DFT results

Within r2SCAN+rVV10, Sr4Cu2Fe2O9 (P4/mmm) is found to have a maximum atomic magnetic moment μ_max of 3.37 μ_B, a saturation magnetisation μ_0M_s of 0.00 T and a ferromagnetic stabilization energy relative to the lowest competing magnetic order of -199.1 meV per magnetic atom.

TaOF3 (P-1) was studied in r2SCAN+rVV10, where its mean atomic volume equals 13.3 Å³/atom.

Within r2SCAN+rVV10, Rb2MgNiCl6 (P-3m1) is found to have a magnetization M of 0.00 μB per atom.

NaOH·2H2O (Pmm2) was studied in r2SCAN+rVV10 (remark: or more), where its mh* along the heaviest direction equals 50 m₀.

As measured, Ba2SiO4 (Pnma) has a volume of 15.84 Å³/atom (diffraction). β-K2SO4-type Ba2SiO4 was studied in DFT-r2SCAN, where its mean atomic volume equals 16.0 Å³/atom.

NbSr2O4 (I4/mmm) was studied in DFT-r2SCAN, where its magnetization M equals 0.00 μB per atom.

Mn2HF3 (P2_1) was studied in r2SCAN+U, where its magnetization M equals 0.00 μB per atom.

Within derived from G0W0 with the Bethe-Salpeter equation (from r2SCAN), Ba3(BO3)P (R3m) is found to have a calculated absolute difference between the optical band gap and 2.1 eV of 0.09 eV.

Experiment gives Fe2O3 (R-3c) a volume of 10.04 Å³/atom (diffraction). Fe2O3 (Ima2) was studied in r2SCAN+U, where its mean atomic volume equals 11.0 Å³/atom.

Ga2Np (P6/mmm) was studied in DFT-r2SCAN, where its mean atomic volume equals 21.7 Å³/atom.

Within an optimally tuned hybrid (PBE-based), Au3KS2 (P-3m1) is found to have a tuned fraction of short-range exact exchange of 32.1 % and a spread Ω of the Wannier function used in the optimal tuning of 1.40 Å².

RbVWBr6 (P3m1) was studied in r2SCAN+U+rVV10, where its magnetization M equals 0.00 μB per atom.

InPt2Th2 (Cmmm) was studied in DFT-r2SCAN, where its magnetization M equals 0.00 μB per atom.

SnVTi2B4 (P-6m2) was studied in DFT-r2SCAN, where its bulk modulus B equals 199 GPa.

Within DFT-r2SCAN, PtMnSc2 (Fm-3m) is found to have a mean atomic volume of 18.3 Å³/atom.

Within DFT-r2SCAN, TaHf2TlO8 (P1) is found to have a D_calc of 10.24 g/cm^3, an energy relative to competing phases of 54 meV atom⁻¹ and a cohesive energy Ec of 6.72 eV/atom.